orthorhombic Rb₂CuPo₂ (Ibam) (biaxially strained by +1% in the (001) plane) was studied in hybrid DFT (HSE06), where its near-Fermi-level density of states (DOS, window half-width ≈ 0.2 eV) equals 0.613 states/eV per atom.
Within rev-vdW-DF2, monoclinic InNbS₃ (P2₁/m) (biaxially strained by -1% in the (100) plane) is found to have a cell volume per atom of 19.5 Å³/atom.
trigonal CuPbF₆ (P3) was studied in N12 (remark: doubtful: it includes the strain energy of another functional's geometry), where its ΔE relative to the R3̄ configuration equals 38.09 meV/atom.
Within DFT-LDA, monoclinic CH₃Cl (P2₁/c) is found to have a me* of 1.28 m0.
As measured, AgInTe2 (I-42d) has a volume of 33.02 Å³/atom (diffraction). Within DFT (PBEsol), tetragonal AgInTe₂ (I4̄2d) is found to have a cell volume per atom of 33.0 Å³/atom.
cubic Li₂MgSn (F4̄3m) was studied in DFT (PBEsol), where its cell volume per atom equals 19.1 Å³/atom.
Experiment gives Cs2NaYBr6 (Fm-3m) a volume of 36.12 Å³/atom (diffraction). Within DFT (PBEsol), elpasolite Cs2NaYBr6 (Fm-3m) is found to have a cell volume per atom of 35.3 Å³/atom.
Within LAK, cubic HfRu₃C (Pm3̄m) (biaxially strained by +0.8% in the (110) plane) is found to have a near-Fermi-level density of states (DOS, window half-width ≈ 0.2 eV) of 0.265 states/eV per atom.
Within DFT (r2SCAN), orthorhombic Hf₂TiCrN₄ (Imma) (Imma-ordered, unlike-pair fraction 46%) is found to have a near-Fermi-level density of states (DOS, window half-width ≈ 0.4 eV) of 0.418 states/eV per atom, a spin polarization P close to the Fermi level of 4.70 %, a largest atomic spin magnetic moment of 2.416 μ_B and a ΔE relative to the Cmmm configuration of 9.526 meV/atom.
orthorhombic Ga₂BiSbO₈ (Immm) was studied in revTPSS (remark: doubtful: it includes the strain energy of another functional's geometry), where its formation enthalpy equals -1.44 eV/atom.
Cs2AgBiCl6 double perovskite (Fm-3m) was studied in vdW-DF-cx, where its theoretical direct band gap equals 2.718 eV.
Within WC, triclinic HfZrPdS₆ (P1) (biaxially strained by -2% in the (010) plane) is found to have a me* of 0.55 m0.